{"formula": "Ni3TeO6", "sg": "R3", "experiment": "highest zone-centre phonon 693 cm⁻¹ (single crystal, 4 K, polarized Raman)", "xc": "SevenNet-0 (machine-learned potential)", "remark": "not the ground state; without LO-TO splitting", "ω_max(Γ) [cm^-1]": 606}
{"formula": "γ-MoC", "xc": "PET-OMAD-S (machine-learned potential)", "remark": "without LO-TO splitting", "ω_max(Γ) [cm^-1]": 589}
{"formula": "ZrCd2", "sg": "I4/mmm", "case": "-3% biaxial strain in the (001) plane", "xc": "GGA-PBE", "remark": "without LO-TO splitting", "ω_max(Γ) [cm^-1]": 155}
{"formula": "CuAlTe2", "sg": "P3m1", "xc": "GGA-PBEsol", "remark": "without LO-TO splitting", "ω_max(Γ) [cm^-1]": 360}